{"formula": "SrZrO3 (strontium zirconium trioxide)", "sg": "#62", "xc": "PBE", "lattice parameter along the a axis [Å]": 5.878, "length of lattice vector b [Å]": 8.256, "cell parameter along the c axis [Å]": 5.822, "observed": "a = 4.088 Å (on the paper's own axes)"}
{"formula": "NbBr4 (niobium(IV) bromide)", "sg": "#12", "xc": "r2SCAN+D3(BJ)", "lattice parameter along the a axis [Å]": 12.42, "length of lattice vector b [Å]": 7.161, "cell parameter along the c axis [Å]": 8.670, "cell angle beta (conventional cell) [degrees]": 131.6, "observed": "b = 7.182 Å (298 K, powder X-ray diffraction, on the paper's own axes)"}